Computed values

BaAg5 (No. 191) by r²SCAN → electrical resistivity at 300 K 22.0 micro-ohm cm
omega-WB2 by r²SCAN → electrical resistivity at 300 K 11.0 micro-ohm cm [observed: resistivity = 23.49 μΩ cm (polycrystal, 295 K, four-point probe)]
ScAu4 (No. 87) by r²SCAN → electrical resistivity at 300 K 11.0 micro-ohm cm
TaSiAs (No. 129) by PBEsol with spin–orbit coupling → electrical resistivity at 300 K 54.0 micro-ohm cm [observed: TaSiAs (P4/nmm): resistivity = 398 μΩ cm (nanostructure, 725 nm, 300 K, four-terminal resistance)]
ZrRu2 (No. 194) by r²SCAN → electrical resistivity at 300 K 120.0 micro-ohm cm
CaPb3 (No. 221) by PBEsol with spin–orbit coupling → electrical resistivity at 300 K 43.0 micro-ohm cm
EuGa2Al2 (No. 139) by PBEsol → electrical resistivity at 300 K 20.0 micro-ohm cm
rock-salt TaC (Fm-3m) by r²SCAN → electrical resistivity at 300 K 19.0 micro-ohm cm [observed: resistivity = 30 μΩ cm (fcc, pyrolytic deposit)]
SrLa2Ag3 (No. 123) by r²SCAN → electrical resistivity at 300 K 38.0 micro-ohm cm
Zr4BN3 (No. 221) by r²SCAN → electrical resistivity at 300 K 24.0 micro-ohm cm
Sr3Mg3In8 (No. 71) by r²SCAN → electrical resistivity at 300 K 34.0 micro-ohm cm
Pd2Sn (No. 62) by PBEsol with spin–orbit coupling → electrical resistivity at 300 K 20.0 micro-ohm cm
HoB12 (Fm-3m) by r²SCAN → electrical resistivity at 300 K 9.3 micro-ohm cm [observed: resistivity = 14.7 μΩ cm (UB12 type, 293 K)]
Ni2PdSb6 (No. 162) by PBEsol with spin–orbit coupling → electrical resistivity at 300 K 22.0 micro-ohm cm
Ti3Mn2Ag (No. 123) by r²SCAN → electrical resistivity at 300 K 29.0 micro-ohm cm
Ca3AuIn3Ge2 (No. 189) by PBEsol with spin–orbit coupling → electrical resistivity at 300 K 24.0 micro-ohm cm